First-principles data

formula & space group & case & method & remark & result & experiment \\
\hline
OsCuO₃ & R-3c, No. 167 & - & GGA-PBE & - & a-axis lattice constant 5.184 Å; c-axis length 13.71 Å; ρ 9.424 g/cc; mean nearest-neighbor separation 1.945 Å; mean separation ⟨d⟩ between osmium and its 6 closest neighbors 1.995 Å & - \\
BiCa₆SiN₂ & Fm-3m, No. 225 & neutral antisite Bi on the Si sublattice, 40-atom host supercell, chemical potentials taken from the elemental phases & SevenNet-0 (machine-learned potential) & - & formation energy -1.53 eV & - \\
Zn₂SrN₂(110) surface & P2/m, No. 10 & thickness t = 5.1 Å & r2SCAN+D3(BJ) & - & work function φ 2.83 eV & - \\
Pb₃CdCs₄Br₁₂ & Im-3m, No. 229 & - & GGA-PBEsol & - & volume 38.5 Å³ per atom & - \\
WMoSi₄(100) surface & P4/nmm, No. 129 & thickness t = 9.7 Å & PET-MAD-S 1.6 (machine-learned potential) & - & specific surface energy 2.86 J m-2 & - \\
ZnMg₂S₃(11-20) surface & P-3m1, No. 164 & thickness t = 9.1 Å & PBE+D3 & - & electron affinity χ 4.02 eV & - \\
Pb₂Rh(101) surface & I4/mcm, No. 140 & thickness t = 6.6 Å & optB88-vdW & - & average DOS within approximately ±0.2 eV of the Fermi level 0.569 states/eV per atom & - \\
CdI2-type palladium ditelluride & - & - & GGA-PBEsol & - & volume 23.9 Å³ per atom & volume = 23.90 Å³/atom (113 K, diffraction) \\
TiFeSb & F-43m & (110) surface, 6.2 Å film & GGA-PBEsol & - & magnetic moment 0.34 Bohr magnetons per atom & - \\
ζ-Fe2N-type tungsten hemicarbide & - & neutral N interstitial, supercell of 24 atoms, under tungsten-rich conditions & LAK & doubtful: it includes the strain energy of another functional's geometry & formation energy 1.44 eV & - \\
Al₃In₂As₅ & C2, No. 5 & - & GGA-PBEsol & - & mh* (harmonic average over directions) 0.155 mₑ & - \\
HgCdSTe & P3m1, No. 156 & Cl atom occupying a S lattice site (next to 1 Cd and 3 Hg), substitution level 1/8 & GGA-PBEsol & - & a-axis lattice constant 4.420 Å; c-axis length 14.26 Å; doped-site bond distance d_avg, averaged over the 4 nearest neighbours 2.902 Å; ΔV/V (per-atom volumes) 1.939 % & - \\